ZrPd2In [P4/mmm], (110) surface, 9.6 Å film / HSE06 / calculated band gap 0.00 eV [experimental value: bulk ZrPd2In (Heusler, Fm-3m): band gap = 0 eV (a metal, no gap)]
diindium tritelluride [C2/m, No. 12], sheet, 2 layers / LDA / calculated band gap 0.61 eV [experimental value: bulk In2Te3 (F-43m): band gap = 1.0 eV (298 K)]
Ir3Pt [R-3m], (11-20) surface, 8.2 Å film / LDA / calculated band gap 0.00 eV
La$_2$PbO$_5$ [Pbam, No. 55] / HSE06 / calculated band gap 2.36 eV
MgHgS2 [Pmn21] / RS-DDH / calculated band gap 2.01 eV
GaAl2N3 [P31m], (10-10) surface, 14.1 Å film / HSE06 / calculated band gap 3.98 eV [experimental value: GaAl2N3 (alloy, P63mc): band gap = 4.87 eV (film, optical transmittance and reflectance)]
Cd$_2$SnBr$_6$ [C2/m, No. 12], sheet, 2 layers / HSE06+D3 / calculated band gap 3.35 eV
ScNi$_2$Sb [Fm$\bar{3}$m, No. 225], (110) surface plane, 6.5 Å film / LDA / calculated band gap 0.00 eV